Computed values

InGaB2N4 in I-4, No. 82, neutral vacant B site (VB) (site 2 of 2), periodic cell with 32 atoms by DFT-PBEsol → mean radial shift ⟨Δr⟩ of the defect's first neighbours (negative if inward) 0.241 Å, maximum host-atom displacement 0.255 Å
FeCoB2 in Pmc2_1, No. 26, (010) surface plane, 11.7 Å thick film by DFT-PBEsol → surface energy γ 3.5 J/m^2
Sc5AlIn2N8 in P2, No. 3 by DFT-PBEsol → hole effective mass (harmonic mean over directions) 0.652 m_e, E_mix (ref. Sc5Al3N8 and Sc5In3N8, both Cmm2) 14.40 meV per atom
CrCS in Pmn2_1, No. 31 by DFT-PBEsol (remark: doubtful: the cell's symmetry or starting geometry may have kept it from a lower structure) → electronic DOS in a window of about ±0.2 eV centered on the Fermi energy 0.643 states/eV per atom
ordered GeS0.5Te0.5 in Cm, No. 8, (010) surface plane, 6.0 Å thick film by DFT-PBEsol → calculated minimum vertical band gap 0.691 eV
SnSSe in P2_1/m, No. 11, isolated sheet, 2-layer-thick film by HSE06@PBE → calculated band gap E_g 1.6 eV [experiment: SnSSe (alloy, P-3m1): band gap = 1.59 eV (nanostructure, diffuse reflectance)]
TaNbV2O10 in Pm, No. 6 by DFT (r2SCAN) → formation energy -2.7 eV atom⁻¹
AlGaBP3 in Pm by PW91 (remark: doubtful: it includes the strain energy of another functional's geometry) → formation energy -0.3 eV atom⁻¹